DFT results

* Na2BrCl [P4/mmm]: PET-OMat-S (machine-learned potential) volume per atom 25 A^3/atom
* monoclinic Bi$_{3}$SbTe$_{6}$ [Pm, no. 6]: r2SCAN+rVV10 volume per atom 35 A^3/atom
* HfSeTe [P-3m1]: PBE+D3(BJ) density of states within about 0.2 eV of the Fermi energy 0.210 states/eV per atom
* tetragonal Ba$_{2}$Mg$_{4}$PbSb$_{3}$ [P$\bar{4}$m2, no. 115]: PBEsol enthalpy of formation -0.6 eV/atom
* monoclinic Ge$_{7}$S$_{2}$SeTe$_{4}$ [Cm, no. 8], neutral missing Te atom (V$_{Te}$) (site 4 of 4), 42-atom cell, chemical potentials of the pure elements: LDA (remark: doubtful: it includes the strain energy of another functional's geometry) defect formation energy 2.7 eV
* W2MoS3Se3 [Cm], sheet, 1 layer: SevenNet-0+D3(BJ) (machine-learned potential) enthalpy of formation -0.7 eV/atom
* rhombohedral Cu$_{2}$SeBr [R3m, no. 160], (11$\bar{2}$0) facet, slab thickness = 5.8 Å: PBE+D3 calculated energy gap 0.0 eV
* orthorhombic TiTa$_{2}$Si$_{6}$ [C222, no. 21], (001) facet, slab thickness = 19.7 Å: PET-OMAD-S (machine-learned potential) surface energy per unit area 2.4 J m⁻²
* monoclinic ordered Ga$_{0.5}$Al$_{0.5}$P [Cm, no. 8], Sn at the P position (Sn$_{P}$) (site 1 of 6), Sn doping level: 16.7%: PBE+D3 calculated ε(lowest unoccupied) − ε(highest occupied) 0.000 eV
* BiSbTe$_{3}$, neutral Bi-on-Sb antisite (Bi$_{Sb}$) in a sheet, supercell of 20 atoms: PBE+rVV10L ionization potential (IP) 5.2 eV
* PdNi2 [P-3m1], (11-20) surface, 6.6 Å film: vdW-DF-cx net spin moment 0.6 Bohr magnetons per atom
* hexagonal Mg$_{3}$Sn [P6$_{3}$/mmc, no. 194], (0001) facet, slab thickness = 13.0 Å: PET-OMat-S (machine-learned potential) surface energy per unit area 0.5 J m⁻²
* wurtzite CdTe, (11$\bar{2}$0) facet, slab thickness = 13.8 Å: PBEsol mean NN distance 2.780 Å, film thickness measured between the outermost atomic centers 11.89 Å, separation of the closest pair of atoms 2.747 Å
* tetragonal Cd$_{2}$MgZnTe$_{4}$ [I$\bar{4}$, no. 82]: revPBE+D3(BJ) effective mass of electrons 0.11 m₀
* monoclinic InTeI [P2$_{1}$/c, no. 14]: revPBE+D3(BJ) calculated energy gap 1.2 eV
* pyrite-type PdAs$_{2}$, S at the As position (S$_{As}$), S doping level: 6.25%: r2SCAN density of states within about 0.4 eV of the Fermi energy 0.251 states/eV per atom
* β-CuCl, (11$\bar{2}$0) facet, slab thickness = 3.8 Å: LDA calculated energy gap 1.6 eV [experiment: bulk CuCl (F-43m): band gap = 3.5 eV (direct, approximate)]
* orthorhombic ordered PtGe$_{0.5}$Si$_{0.5}$ [Pmc2$_{1}$, no. 26], (010) facet, slab thickness = 18.0 Å: PBEsol mean NN distance 2.416 Å, film thickness measured between the outermost atomic centers 16.56 Å, separation of the closest pair of atoms 2.332 Å
* cubic VCoSi [F$\bar{4}$3m, no. 216], (110) facet, slab thickness = 11.5 Å: MACE-MPA-0 (machine-learned potential) surface energy per unit area 2.1 J m⁻²
* trigonal HfSiC$_{2}$ [P3m1, no. 156], In at the Si position (In$_{Si}$) (site 3 of 3), 1 of 9 replaced: PBEsol substitution energy 2.5 eV
* monoclinic InGaAlN$_{3}$ [P2$_{1}$, no. 4]: LDA calculated energy gap 1.8 eV
* ordered Ga$_{0.5}$Al$_{0.5}$N, (100)-oriented slab, ~10 Å thick ({11-20} of the parent hexagonal lattice), outermost Al replaced by Sb: TPSS E$_{vac}$ − E$_{CBM}$ 2.8 eV
* orthorhombic Na$_{2}$LiN$_{3}$O$_{6}$ [Imm2, no. 44], (010) facet, slab thickness = 5.1 Å: PBEsol E$_{vac}$ − E$_{CBM}$ 2.7 eV
* triclinic Y$_{5}$In$_{3}$O$_{12}$ [P1, no. 1]: r2SCAN average distance d$_{avg}$ from Y to the 6 nearest atoms 2.307 Å
* trigonal Be$_{5}$ZnO$_{6}$ [P31m, no. 157]: MACE-MPA-0 (machine-learned potential) enthalpy of formation -2.6 eV/atom
* monoclinic ordered W$_{0.5}$Mo$_{0.5}$O$_{3}$ [Pm, no. 6], isolated sheet, layer count 1: vdW-DF-C09 (remark: doubtful) ionization potential (IP) 8.5 eV
* SrCa [P4/mmm]: PBEsol+D3(BJ) density of states within about 0.4 eV of the Fermi energy 1.214 states/eV per atom, unscreened plasma energy averaged over polarisation directions 1.822 eV, intraband plasma frequency ω$_{p}$ (E ∥ ab) 1.860 eV, ħω_p,c 1.743 eV, orientation-averaged ρλ product 31.18 10⁻¹⁶ Ω m², ρλ figure of merit for basal-plane transport 30.63 10⁻¹⁶ Ω m²
* trigonal TiMo$_{2}$WFe$_{8}$ [P3m1, no. 156]: PET-OMat-S (machine-learned potential) volume per atom 12 A^3/atom
* orthorhombic In$_{4}$GaP$_{2}$As$_{3}$ [Imm2, no. 44], (100) facet, slab thickness = 6.4 Å: PBE+D3 ionization potential (IP) 5.0 eV
* BiSbSe$_{2}$Te, isolated sheet: r2SCAN+D3(BJ)-ATM E$_{vac}$ − E$_{CBM}$ 4.7 eV
* tetragonal SrAl$_{4}$ [I4/mmm, no. 139], (100) facet, slab thickness = 6.6 Å: PBE work function Φ 3.5 eV [experiment: SrAl4 (body-centred tetragonal, I4/mmm): work function = 3.05 eV (film, (001) face, UPS secondary electron cutoff)]
* monoclinic ordered Hf$_{0.5}$Ti$_{0.5}$ [C2, no. 5], (100) facet, slab thickness = 10.5 Å: PBEsol mean NN distance 2.797 Å, film thickness measured between the outermost atomic centers 9.123 Å, separation of the closest pair of atoms 2.677 Å